First-principles data

NbMo5 in Cmmm, on the lattice of VMo5 by OFR2 -> DOS within ~0.2 eV of E_F 0.511 states/eV per atom
rhombohedral NiSiO3 in R-3, #148, -1.5% [0001] uniaxial strain by PBEsol+U -> magnetization M 0.40 Bohr magnetons per atom
TiRuC in Pmn21 by r2SCAN+SOC -> formation enthalpy -0.52 eV per atom
triclinic C2F6O3 in P-1, #2, at a pressure of 6 GPa by PET-OMat-S+D3(BJ) (machine-learned potential) -> cell volume per atom 10.0 Å^3/atom; vs expt.: C2F6O3 (P-1) at ambient pressure: volume 12.73 Å³/atom (diffraction)
tetragonal MnCo3Ga4 in P4/mmm, #123, +3% [001] uniaxial strain by r²SCAN -> a 2.842 Å, c 12.04 Å, crystallographic density D_x 8.714 g/cc, average nearest-neighbor distance 2.488 Å, shortest bond length from Ga to its first coordination sphere 2.462 Å, d_max from Ga to its first coordination shell 2.856 Å
Zn2GeO4 in I-42d by SOGGA11 -> cell volume per atom 12.8 Å^3/atom; vs expt.: Zn2GeO4 (R-3): volume 13.41 Å³/atom (diffraction)
monoclinic Cd4Se2STe in Pm, #6 by GGA-PBEsol -> G_Hill 14.84 GPa, E_VRH 40.52 GPa, highest zone-center phonon frequency of the computed cell 257.6 cm-1, energy of mixing ΔE_mix (reference states: Cd4Se3Te and Cd4S3Te, both in space group Pm) 5.093 meV/atom, isotropic Poisson ratio (VRH) 0.365, longitudinal acoustic velocity (polycrystalline average) 3.544 km s⁻¹
rhombohedral Sb2S2Se in R-3m, #166, at a pressure of 1.5 GPa by LDA -> cell volume per atom 22.9 Å^3/atom